PbZnTe2 (P-4m2) | GGA-PBE | calculated lowest direct band-gap energy E_dir 1.272 eV
GeCO4 (C2), 5 GPa | mBJ | calculated lowest direct band-gap energy E_dir 5.346 eV
HgZnS2 (P3m1) | GGA-PBE | calculated lowest direct band-gap energy E_dir 0.374 eV
Ag2In2GeS6 (Cc), shear strain of +1.12% between the [010] and [001] directions | HSEsol | calculated lowest direct band-gap energy E_dir 1.848 eV [observed: unstrained Ag2In2GeS6 (monoclinic, Cc): band gap = 2.3 eV]
PbSn2O3 (P4/nmm), -0.75% uniaxial strain along [001] | PBE0@PBE | calculated lowest direct band-gap energy E_dir 2.709 eV
HZO (P2_1), +3.6% biaxial strain parallel to (010) | optB88-vdW | calculated lowest direct band-gap energy E_dir 3.817 eV
rutile SnO2 (P42/mnm) | GW (G₀W₀@PBE) | calculated lowest direct band-gap energy E_dir 2.405 eV [observed: band gap = 3.5 eV (n-type electrode)]
SiSSe (P3m1) | GW (G₀W₀@PBE) | calculated lowest direct band-gap energy E_dir 2.289 eV
Ca4GeBr4 (P-43m) | WC | calculated lowest direct band-gap energy E_dir 0.371 eV
KNa2AuO2 (I4mm) | HSE (remark: doubtful: the step to a band edge, which was taken from another method's bands, may not hold here) | calculated lowest direct band-gap energy E_dir 3.598 eV
GaAlO3 (R32) | DFT-LDA | calculated lowest direct band-gap energy E_dir 4.487 eV [observed: GaAlO3 (alloy, R-3c): band gap = 6.45 eV (film, XPS energy-loss onset)]
tetragonal bismuthyl chloride (P4/nmm), 2 GPa | HSE06@PBE | calculated lowest direct band-gap energy E_dir 4.102 eV [observed: BiOCl (P4/nmm) at ambient pressure: smallest direct gap = 3.5 eV (298 K, optical absorption)]
Ba3Ga3Si2VO14 (P321) | GGA-PBEsol | calculated lowest direct band-gap energy E_dir 2.003 eV
zinc-blende BeSe (F-43m), -1% uniaxial strain along [110] | HSE06@PBE | calculated lowest direct band-gap energy E_dir 5.420 eV [observed: unstrained BeSe (zincblende, F-43m): smallest direct gap = 5.5 eV (direct gap at zone centre)]
KBa4Sb3O (I4/mcm) | GGA-PBE | calculated lowest direct band-gap energy E_dir 1.074 eV
HfSn2O6 (P-3m1) | optB86b-vdW+U | calculated lowest direct band-gap energy E_dir 2.305 eV